DFT (LDA) predicts that the (0 1 0) surface of WSiGe (#59) (12.1 Å film) has a vacuum work function of 4.69 eV.
DFT-PBEsol gives a neutral S-on-Se antisite in a sheet of In2SeS (36-atom cell) (remark: doubtful) an EA of 4.56 eV.
DFT (LDA) gives the (10-10) surface of NbSiC2 (#186) (5.5 Å film) a mean density of states in a window of roughly ±0.2 eV centred on E_F of 0.471 states/eV per atom.
DFT-PBEsol gives a sheet of α-GeSe (Pnma) (3 layers) an IP of 4.58 eV. Experimentally, GeSe (orthorhombic (GeS-type, Pnma)) has an ionisation energy of 5.47 eV (photoemission).
DFT (LDA) predicts that a 2D sheet of SnSi2C3 (#44) (1 layer) (remark: doubtful) has a cleaving energy of 0.17 J/m^2.
SevenNet-0 (machine-learned potential) predicts that Sc2In2AlN5 (#44) has a volume per atom of 11.6 Å3/atom.
PET-MAD-S 1.6+D3(BJ) (machine-learned potential) gives BiSbSe3 (R3m) (remark: without LO-TO splitting) an ω_max(Γ) of 203 cm^-1.
DFT (LDA) predicts that ordered SnTe0.5Se1.5 (#12) has a mean density of states in a window of roughly ±0.4 eV centred on E_F of 0.247 states/eV per atom.